{"formula": "Hf3N", "sg": "P6322", "xc": "PET-OMat-S (machine-learned potential)", "elastic stiffness c44 [GPa]": 82.20, "Poisson's ratio (Hill)": 0.275, "longitudinal sound speed in the polycrystalline material [km/s]": 4.270, "transverse elastic wave velocity in the polycrystal [km/s]": 2.379, "Debye temperature Θ_D from the average sound velocity [K]": 304.1}
{"formula": "Ag2HgSiOTe3", "sg": "Cm", "xc": "hybrid DFT (HSE06)", "softest optical mode frequency at q = 0 (negative if unstable) [cm⁻¹]": 21.98}
{"formula": "Ge6SiC", "sg": "R3m", "case": "uniaxial [0001] strain of -1%", "xc": "DFT (r2SCAN)", "average strain perpendicular to the loading direction [%]": 0.168}
{"formula": "La2AsSe", "sg": "P4/mmm", "xc": "AM05", "remark": "without LO-TO splitting", "highest-frequency Γ mode without LO–TO splitting [cm⁻¹]": 186}
{"formula": "Au3In", "sg": "Pm-3m", "xc": "WC", "DOS near E_F (about ±0.2 eV) [states/eV per atom]": 0.314, "Fermi-surface average of v_F [10⁵ m/s]": 11.91}
{"formula": "β-moly disilicide", "case": "under biaxial strain of -2.4% in the (10-10) plane", "xc": "PET-OMat-S+D3(BJ) (machine-learned potential)", "remark": "without LO-TO splitting", "highest-frequency Γ mode without LO–TO splitting [cm⁻¹]": 474, "expt.": "unstrained MoSi2 (I4/mmm): highest zone-centre phonon 440 cm⁻¹ (Raman scattering)"}
{"formula": "K2MgPbTe4", "sg": "I-42m", "xc": "WC", "remark": "doubtful: the gap is so narrow that the bands may be inverted", "effective mass of electrons [mₑ]": 0.30}
{"formula": "Sc2SiTe", "sg": "R-3m", "case": "(10-10) in-plane biaxial strain of +2%, no out-of-plane cell relaxation", "xc": "v2-sregTM", "calculated bandgap energy [eV]": 0.00}
{"formula": "Ba2AuP", "sg": "R-3m", "xc": "TASK", "calculated bandgap energy [eV]": 1.53}
{"formula": "dihafnium sulfide", "sg": "P6_3/mmc", "case": "under biaxial strain of -0.75% in the (0001) plane", "xc": "DFT (r2SCAN)", "ε_zz (z normal to the (0001) plane) [%]": 0.500}
{"formula": "Rh4PtAl5", "sg": "P4/mmm", "xc": "hybrid DFT (HSE06)", "calculated bandgap energy [eV]": 0.00}
{"formula": "Sn3Ge2", "sg": "Imm2", "case": "at 2 GPa", "xc": "AM05", "cell volume per atom [Å³/atom]": 29.1}